* Ga7AlP7As in Cm, #8, nitrogen-for-phosphorus substitution (NP) (site 1 of 7), substitution level 1/14: GGA-PBEsol computed widest DOS gap near the Fermi level E_F 0.371 eV, computed energy of the lowest unoccupied state relative to the highest occupied state 0.371 eV
* chalcopyrite AgAlS2: HSE06 hybrid DFT computed widest DOS gap near the Fermi level E_F 3.140 eV, computed energy of the lowest unoccupied state relative to the highest occupied state 3.140 eV; vs experiment: band gap = 3.13 eV (chalcopyrite)
* wurtzite BeO in P63mc, Cd substituting for Be, 1 in 18: HSE06 hybrid DFT computed widest DOS gap near the Fermi level E_F 7.214 eV, computed energy of the lowest unoccupied state relative to the highest occupied state 7.214 eV; vs experiment: undoped BeO (P63mc): band gap = 10.59 eV (ground-state structure, not zinc-blende)
* MgCd5S6 in P3m1, #156: DD-r²SCANH computed widest DOS gap near the Fermi level E_F 3.006 eV, computed energy of the lowest unoccupied state relative to the highest occupied state 3.006 eV
* KLiZnO2 in C2/m, #12: PBE0 computed widest DOS gap near the Fermi level E_F 4.668 eV, computed energy of the lowest unoccupied state relative to the highest occupied state 4.668 eV
* Sc6IrO12 in R-3, #148: r2SCAN meta-GGA computed widest DOS gap near the Fermi level E_F 2.595 eV, computed energy of the lowest unoccupied state relative to the highest occupied state 0.861 eV
* In2AlP3 in C2221, #20, mercury-for-indium substitution (HgIn) (site 1 of 2), substitution level 1/8: MN15-L computed widest DOS gap near the Fermi level E_F 1.891 eV, computed energy of the lowest unoccupied state relative to the highest occupied state 0.000 eV
* Cd5Se3Te2 in Cm, #8, sulfur-for-tellurium substitution (STe) (site 1 of 2), substitution level 1/6: HSE06 hybrid DFT computed widest DOS gap near the Fermi level E_F 0.988 eV, computed energy of the lowest unoccupied state relative to the highest occupied state 0.988 eV; vs experiment: CdSe0.6Te0.4 (hexagonal, P63mc): band gap = 1.55 eV (film, optical absorption)
* RhPCl2, tellurium-for-phosphorus substitution (TeP) in a sheet, substitution level 1/9: HSE06 hybrid DFT computed widest DOS gap near the Fermi level E_F 1.347 eV, computed energy of the lowest unoccupied state relative to the highest occupied state 1.028 eV, M_tot per cell 1 μ_B, maximum site-projected spin moment 0.327 μ_B
* SrSnO3 in R-3c, Pb substituting for Sn, 1 in 8: HSE06 hybrid DFT computed widest DOS gap near the Fermi level E_F 3.032 eV, computed energy of the lowest unoccupied state relative to the highest occupied state 3.032 eV; vs experiment: undoped SrSnO3 (perovskite, Pnma): optical gap = 4.06 eV
* Cs2Li3Br5 in C2/m, Se substituting for Br (4-fold site), 1 in 15: DFT-LDA computed widest DOS gap near the Fermi level E_F 2.684 eV, computed energy of the lowest unoccupied state relative to the highest occupied state 0.448 eV
* Sr2GeO4 in Ama2, Ba substituting for Sr (15-fold site), 1 in 8: evGW0@PBEsol computed widest DOS gap near the Fermi level E_F 5.457 eV, computed energy of the lowest unoccupied state relative to the highest occupied state 5.457 eV